First-principles data

1. Hf1 N8 Si4 Ti1 (Pm): GGA-PBEsol density 4.525 g/cm³, mean distance to the nearest neighbour 1.767 Å, lattice constant a 7.774 Å, lattice constant b 3.019 Å, lattice constant c 7.789 Å, β of the conventional cell 115.2 °
2. Ag2 Ga1 Lu1 O4 (P1): GGA-PBE hole mass (harmonic mean over directions) 1.923 m_e, energy relative to the C2/m order -9.149 meV/atom
3. Al2 N1 P1 (P3m1): GGA-PBEsol bulk modulus 117 GPa
4. Hg1 Pb2 S1 Te2 (P3m1), on the lattice of Cd2HgSTe2: r²SCAN0 (remark: doubtful: the step to a band edge, which was taken from another method's bands, may not hold here) computed smallest direct gap 0.969 eV
5. β-zirconium (Im-3m): r²SCAN volume 22.9 Å³/atom [observed: volume = 23.72 Å³/atom (diffraction)]
6. Mo1 N2 Si1 (P4/mmm): GGA-PBEsol density of states within about 0.2 eV of the Fermi level 0.563 states/eV per atom, mean Fermi velocity 5.971 10⁵ m/s
7. F6 Rb3 Ti1 (I4/mmm): GGA-PBE density of states within about 0.2 eV of the Fermi level 0.568 states/eV per atom, spin polarisation near the Fermi level 99.15 %, largest spin moment on one atom 1.030 μB
8. Ge3 Nb1 Si3 W2 (I4mm): optB88-vdW density of states within about 0.2 eV of the Fermi level 0.270 states/eV per atom
9. As3 Bi2 Br3 In2, nanosheet: HSE06@PBE (remark: doubtful) electron affinity 4.85 eV
10. ordered Hf0.25Ti0.75Si (Pm), -3% biaxial strain in the (001) plane: DFT-LDA volume 14.3 Å³/atom
11. ordered Mo0.2W0.8 (C2/m): PET-MAD-S 1.6 (machine-learned potential) volume 15.9 Å³/atom
12. bismuth oxide (Fd-3m), -0.5% biaxial strain in the (111) plane: r²SCAN+D3(BJ) lattice constant a 11.16 Å, density 8.908 g/cm³, mean distance to the nearest neighbour 2.117 Å, shortest distance from O to its first shell of neighbours 2.117 Å, longest distance from O to its first shell of neighbours 2.118 Å, strain normal to the (111) plane 0.334 % [observed: unstrained Bi2O3 (α (bismite), P21/c): density = 9.371 g/cm³ (298 K, X-ray density)]
13. alpha-silicon nitride, -0.75% biaxial strain in the (0001) plane: GGA-PBE energy relative to the unstrained cell 1.862 meV/atom, mean in-plane stress, positive in tension -3.584 GPa
14. wurtzite zinc sulfide (P6_3mc), +1.2% shear strain between [11-20] and [1-100]: PET-OMat-S (machine-learned potential) (remark: without LO-TO splitting) highest zone-center phonon 323 cm-1 [observed: unstrained ZnS (F-43m): highest zone-centre phonon = 277 cm⁻¹ (Raman scattering at room temperature)]
15. ordered Ta0.5Nb0.5Ga3 (P4/mmm): PET-OMat-S (machine-learned potential) volume 16.1 Å³/atom
16. Ag1 Hg1 I2 (P3m1): PBE+SOC formation energy -0.20 eV/atom
17. Ir1 Ru1 (P4/mmm): GGA-PBEsol density of states within about 0.4 eV of the Fermi level 0.904 states/eV per atom
18. Mn5 Pd3 Pt2 (P2/m): GGA-PBE density of states within about 0.2 eV of the Fermi level 0.412 states/eV per atom, spin polarisation near the Fermi level -35.97 %, largest spin moment on one atom 3.936 μB
19. Li2 O6 Sb1 Ta1 (R3), at 6 GPa: SCAN computed band gap 3.59 eV
20. N2 Na1 Nb1 (R-3m): HSE06@PBE computed band gap 2.10 eV
21. Li1 Ru3 Si2 (P6/mmm): PET-OMat-S (machine-learned potential) (remark: without LO-TO splitting) highest zone-center phonon 437 cm-1
22. ordered Hf0.5Zr0.5C (P4/mmm): MACE-MPA-0 (machine-learned potential) elastic constant C44 195.7 GPa, Poisson's ratio (Hill average) 0.216, longitudinal speed of sound in a polycrystal 7.563 km/s, transverse speed of sound in a polycrystal 4.552 km/s, elastic Debye temperature 639.1 K
23. sodium selenide (P6_3/mmc), on the lattice of Na2S: GGA-PBE mean distance to the nearest neighbour 2.848 Å, mean distance from the Se site to its 3 nearest neighbours 2.691 Å
24. PtNi3Si4 (Pm), -0.5% biaxial strain in the (001) plane: r²SCAN density of states within about 0.2 eV of the Fermi level 0.252 states/eV per atom
25. 2H-aluminum nitride, +1.6% biaxial strain in the (10-10) plane, other dimensions held: GLLB-SC computed smallest direct gap 6.497 eV [observed: unstrained AlN (2H, P63mc): band gap = 6.2 eV (direct)]
26. Cl4 P4 W6 Y1 (P-1), -1.6% uniaxial strain along [010]: GGA-PBE density of states within about 0.4 eV of the Fermi level 0.259 states/eV per atom, energy relative to the unstrained cell 2.341 meV/atom, uniaxial stress, positive in tension -2.395 GPa
27. C1 Ge1 Pb1 Te1 (R3m): MACE-MPA-0 (machine-learned potential) (remark: doubtful: it includes the strain energy of another functional's geometry) formation energy 0.61 eV/atom
28. Mo1 Se3 Te1 W1, nanosheet, +0.75% uniaxial strain along a shortest lattice vector: GGA-PBE (remark: doubtful) electron affinity 3.99 eV
29. Cu1 Fe1 Pt2 (Pmmm), -1% uniaxial strain along [010]: CHGNet 0.3.0 (machine-learned potential) volume 14.0 Å³/atom
30. Ba2 Cu3 Lu1 O6 (P4/mmm): GGA-PBEsol volume 14.2 Å³/atom [observed: volume = 14.55 Å³/atom (diffraction)]
31. ordered Ge0.5Sn0.5O2 (I4_1md): SevenNet-0 (machine-learned potential) volume 11.2 Å³/atom
32. ordered Sn0.25Ge0.75Te (R-3m): GGA-PBE computed smallest direct gap 0.317 eV